DFT results

the barium gold scandium oxide Ba2AuScO6 [#225] was studied in HSE06, where its ion-clamped dielectric constant equals 5.36, its real part of the refractive index equals 2.31, its n_max − n_min equals 0.000, its sub-bandgap reflectance equals 0.157 and its electronic polarizability equals 19.4 Å³ per formula unit. H2MgO8S2 [#14] was studied in HSE06, where its ion-clamped dielectric constant equals 2.26, its real part of the refractive index equals 1.50, its n_max − n_min equals 0.047, its sub-bandgap reflectance equals 0.040 and its electronic polarizability equals 10.3 Å³ per formula unit. mullite-type Bi2Ga4O9 was studied in HSE06, where its ion-clamped dielectric constant equals 4.09, its real part of the refractive index equals 2.02, its n_max − n_min equals 0.062, its sub-bandgap reflectance equals 0.114 and its electronic polarizability equals 23.7 Å³ per formula unit. Experimentally, Bi2Ga4O9 (Pbam) has a refractive index of 2.113 (at 580 nm, middle principal value, prism method). Within HSE06, B4Ba5O14Te [#128] is found to have an ion-clamped dielectric constant of 3.13, a real part of the refractive index of 1.77, a n_max − n_min of 0.037, a sub-bandgap reflectance of 0.077 and an electronic polarizability of 34.1 Å³ per formula unit. Within r2SCAN and HSE06, the lead gadolinium aluminum oxide Pb2GdAl3O8 [#224] is found to have an ion-clamped dielectric constant of 3.50, an ionic dielectric constant of 12.3, a real part of the refractive index of 1.87, a n_max − n_min of 0.000, a sub-bandgap reflectance of 0.092 and an electronic polarizability of 23.1 Å³ per formula unit. BBaF5 [#38] was studied in r²SCAN (remark: has imaginary modes), where its ion-clamped dielectric constant equals 2.13, its real part of the refractive index equals 1.46, its n_max − n_min equals 0.026, its sub-bandgap reflectance equals 0.035, its electronic polarizability equals 6.28 Å³ per formula unit and its max. polar LO freq. equals 1164 cm^-1. ClCuHgSe [#55] was studied in HSE06, where its ion-clamped dielectric constant equals 5.92, its real part of the refractive index equals 2.43, its n_max − n_min equals 0.276, its sub-bandgap reflectance equals 0.174 and its electronic polarizability equals 14.3 Å³ per formula unit. the strontium bismuth vanadium oxide Sr2BiVO6 [#36] was studied in HSE06, where its ion-clamped dielectric constant equals 3.49, its real part of the refractive index equals 1.87, its n_max − n_min equals 0.148, its sub-bandgap reflectance equals 0.092 and its electronic polarizability equals 17.9 Å³ per formula unit.